DFT results

At the PBE+D3 level, chromic oxide (Cr2O3) [R-3c] shows an ε(0) of 15.2. As measured, it has a static permittivity of 11.9.
At the HSE06+D3 level, β-gallium monosulfide [P63/mmc] shows an ε(0) of 8.0. Measurements on it find a static permittivity of 8.63 (average over crystal directions).
At the r²SCAN+D3 level, BaLa2ZnO5 [I4/mcm] shows an ε(0) of 28.9. In experiments on BaLa2ZnO5 (I4/mcm), the static permittivity is 20.3 (ceramic, microwave frequency).
According to RPBE, barium magnesium tantalum oxide (Ba3MgTa2O9) [P-3m1] has an ε(0) of 42.9. In experiments on it, the static permittivity is 25 (complex perovskite, ceramic, microwave frequency).
According to PBE+D3, rhombohedral potassium iodate has an ε(0) of 9.6. In the lab, KIO3 (P1) shows a static permittivity of 10 (293 K, at 100 kHz).
According to DFT-HSE06, BaGa2Ge2O8 [P21/c] has an ε(0) of 7.3. Measurements on it find a static permittivity of 7 (P21/a, ceramic, at ~13 GHz, 98% dense).
At the DFT-r2SCAN level, double perovskite barium magnesium tungstate shows an ε(0) of 20.7. In experiments on it, the static permittivity is 19 (complex perovskite, at microwave frequency).
At the DFT-r2SCAN level, potassium vanadium trioxide (KVO3) [Pbcm] shows an ε(0) of 12.4. Measurements on it find a static permittivity of 9.5 (single crystal, along c).
According to revPBE+D3, LiMgPO4 [Pnma] has an ε(0) of 7.1. Experiment gives LiMgPO4 (Pnma) a static permittivity of 6.4 (ceramic, microwave, sintered at 950 C for 2 h).
At the PBE0 level, calcite calcium carbonate shows an ε(0) of 7.8. As measured, CaCO3 (R-3c) has a static permittivity of 8 (calcite).
According to DFT-PBEsol, fluorite-type strontium dichloride [Fm-3m] has an ε(0) of 7.8. Measurements on SrCl2 (Fm-3m) find a static permittivity of 9.19 (298 K).
At the revPBE level, strontium diazide (Sr(N3)2) [Fddd] shows an ε(0) of 7.9. When it is measured, the static permittivity is 8.3.